Simulation summary

monoclinic Nb3ZrCN3 [No. 6], biaxially strained by +1.2% in the (001) plane
functional: DFT (PBE)
density of states within about 0.2 eV of the Fermi level: 0.404 states/eV per atom

orthorhombic VAsO5 (vanadyl arsenate) [No. 31]
functional: DFT (LDA)
calculated band gap: 1.5 eV

ZrSSe, sheet, with the lattice vectors of SnSSe
functional: DFT (PBE)
remark: doubtful
ionization potential: 6.0 eV

monoclinic Ta3SbO10 [No. 6]
functional: MACE-MPA-0+D3(BJ) (machine-learned potential)
remark: without LO-TO splitting
top optical phonon: 920 cm⁻¹

rhombohedral ordered Sc0.4In0.4Ga0.2N [No. 160], biaxially strained by -0.75% in the (0001) plane
functional: BLYP
mean electron mass: 0.17 electron masses

trigonal PbZnNCl [No. 156], biaxially strained by +1.5% in the (0001) plane
functional: HSE06@PBE
calculated band gap: 2.0 eV

TiSi2O6 [C2/c]
functional: DFT (PBE)
remark: doubtful
hole mass (harmonic mean over directions): 2.231 m_e

trigonal ordered ZrS0.5SeTe0.5 [No. 156]
functional: DFT (r2SCAN)
remark: doubtful: it includes the strain energy of another functional's geometry
energy of formation: -1.3 eV per atom

TaNbMo2 [Cmm2]
functional: DFT (PBEsol)
lattice constant a: 3.188 Å
lattice constant b: 4.572 Å
lattice constant c: 8.980 Å
density: 11.81 g/cm³
mean distance to the nearest neighbour: 2.703 Å

orthorhombic BaPbZr2O6 [No. 25], -1.5% axial strain in the [001] direction
functional: HSE06@PBE
calculated band gap: 4.9 eV

Cu [Fm-3m]
functional: DFT (LDA)
volume: 11 Å³ per atom
measured: volume = 11.60 Å³/atom (diffraction)

orthorhombic Ta5TiC6 [No. 65], -0.75% axial strain in the [100] direction
functional: PET-MAD-S 1.6 (machine-learned potential)
energy relative to the unstrained cell: 1.163 meV/atom
uniaxial stress, positive in tension: -4.618 GPa

NiSi2 [Fm-3m], +3.6% uniaxial strain along [001], other dimensions held
functional: DFT (PBE)
lowest optical phonon at the zone centre (negative if imaginary): 275.6 cm⁻¹

CsI [Fm-3m]
functional: DFT (PBEsol)
hole mass (harmonic mean over directions): 1.142 m_e

CdHgSe2 [R3m]
functional: DFT (PBEsol)
bulk modulus: 52 GPa

Li3NO4 [Pnma]
functional: MACE-MPA-0+D3(BJ) (machine-learned potential)
remark: without LO-TO splitting
top optical phonon: 910 cm⁻¹

cubic Ca3AsF3 [No. 221]
functional: DFT (PBEsol)
Poisson's ratio (Hill average): 0.220
longitudinal speed of sound in a polycrystal: 5.717 km/s
transverse speed of sound in a polycrystal: 3.427 km/s
elastic Debye temperature: 405.5 K

hexagonal ordered Mo0.5W0.5PI [No. 187], under an applied pressure of 4 GPa
functional: PBE+D3(BJ)
density of states within about 0.2 eV of the Fermi level: 0.584 states/eV per atom

triclinic In2Ga3AlAs6 [No. 1]
functional: PBE0@PBE
calculated band gap: 1.5 eV

ZrTe2 (zirconium ditelluride), sheet, +3% in-plane biaxial strain
functional: DFT (LDA)
work function: 5.2 eV

rhombohedral CaInAlO4 [No. 160]
functional: DFT (PBE)
remark: doubtful: it includes the strain energy of another functional's geometry
energy of formation: -2.3 eV per atom

Al8C3N4 [R-3m], at 10 GPa
functional: MACE-MPA-0 (machine-learned potential)
volume: 11 Å³ per atom
measured: Al8C3N4 (R-3m) at ambient pressure: volume = 10.93 Å³/atom (diffraction)

monoclinic GaAl2B3N6 [No. 8], +1.5% axial strain in the [010] direction
functional: vdW-DF-C09
volume: 9 Å³ per atom

Hf2Ni2GeSi3 [Pm]
functional: DFT (PBEsol)
energy of formation: -0.4 eV per atom